Al2Ga3InN6 (R3), +1.5% isotropic strain within the (0001) plane / GGA-PBEsol / strain normal to the (0001) plane -0.852 %
tetragonal BaO2 / GGA-PBEsol (remark: doubtful) / lattice constant c 6.753 Å; vs measured: a = 3.816, c = 6.851 Å (C11, tetragonal)
Co (Fm-3m) / r²SCAN / elastic constant C12 176.0 GPa / elastic constant C44 170.5 GPa / largest spin moment on one atom 1.892 μB / Poisson's ratio (Hill average) 0.280 / longitudinal speed of sound in a polycrystal 6.326 km/s / transverse speed of sound in a polycrystal 3.495 km/s; vs measured: C12 160 GPa (298 K), C44 92 GPa (298 K), Poisson's ratio 0.337 (β (fcc), 298 K); Co (P63/mmc): longitudinal speed of sound 5.732 km/s, transverse speed of sound 3000 m/s; Co (cubic close-packed (fcc), nanocrystalline, Fm-3m): ordered moment 1.8 μB (film, 21.6 nm, for Co, 300 K, SQUID magnetometry)
Al2NP (P-6m2) / PET-MAD-S 1.6+D3(BJ) (machine-learned potential) (remark: doubtful: it relaxed to a cell whose proportions differ from the given one's by over 8%) / energy of formation 0.09 eV/atom
ZnMnC2O6 (R-3) / GGA-PBE / net moment 0.50 μB/atom
Ta3SiC4 (P-43m) / PET-OMat-S (machine-learned potential) / shear modulus (Hill average) 55.74 GPa / Young's modulus (Hill average) 152.9 GPa / elastic constant C11 251.4 GPa / elastic constant C12 172.1 GPa / elastic constant C44 69.99 GPa / Poisson's ratio (Hill average) 0.372
GaLuO3 (P63/mmc), +0.5% isotropic strain within the (0001) plane / PET-OMAD-S (machine-learned potential) (remark: without LO-TO splitting) / top optical phonon 629 cm-1
Sn6GeSi3 (Cm) / r²SCAN (remark: doubtful) / density of states within about 0.2 eV of the Fermi level 0.032 states/eV per atom
BeCd2SSe2 (I-4m2) / r²SCAN / hole mass (harmonic mean over directions) 0.346 m_e / shear modulus (Hill average) 23.24 GPa / Young's modulus (Hill average) 61.98 GPa / elastic constant C11 96.40 GPa / elastic constant C12 31.08 GPa
InAlAsP (Pmm2), -3% biaxial strain in the (001) plane / PET-MAD-S 1.6 (machine-learned potential) / energy relative to the unstrained cell 14.00 meV/atom / mean in-plane stress, positive in tension -3.163 GPa
Cd2STe (P3m1) / MACE-MPA-0 (machine-learned potential) (remark: without LO-TO splitting) / top optical phonon 227 cm-1
AlScN2 (R-3m) / r²SCAN / calculated smallest direct gap 3.070 eV